Lattice constant a: calculated and measured

SmAu2Si2 (I4/mmm). Calculations give 4.283 Å with PBEsol. In the lab it is 4.26 Å (ThCr2Si2 type, X-ray powder diffraction).

rhombohedral graphite (C) (R-3m). Calculations give 2.457 Å with r2SCAN+rVV10, 2.466 Å with rev-vdW-DF2 and 2.47 Å with rVV10. Experiment gives 2.46 Å (rhombohedral graphite, hexagonal axes, X-ray diffraction), 2.461 Å (rhombohedral graphite) and 2.456 Å (3R graphite, X-ray powder diffraction).

Mg3Ru2 (P4132). Calculations give 6.951 Å with PBE and 6.883 Å with PBEsol. Measurements give 6.929 Å (diffraction) and 6.935 Å (293 K, diffraction).

Pt3Ga7 (Im-3m). Calculations give 8.798 Å with r²SCAN, 8.765 Å with PBEsol and 8.699 Å with LDA. Measurements give 8.799 Å (Ir3Sn7 type (D8f)).